We ran r²SCAN+rVV10 on Ba2IrO4 (I4/mmm) (remark: the magnetic order is undecided) and found that its maximum local moment m_max is 0.37 μ_B, its net magnetization is 0.09 T, its absolute spin polarisation at the Fermi level is 27 % and its FM stabilisation energy against the most favourable competing order is 0.0 meV per magnetic atom. In experiments on Ba2IrO4 (I4/mmm), the ordered moment is 0.34 μB (for Ir, muon spin rotation).
When Cs4Ag2F13 (P4/mmm) is calculated with r2SCAN, the maximum local moment m_max is 0.73 μ_B, the net magnetization is 0.03 T and the FM stabilisation energy against the most favourable competing order is 0.0 meV per magnetic atom.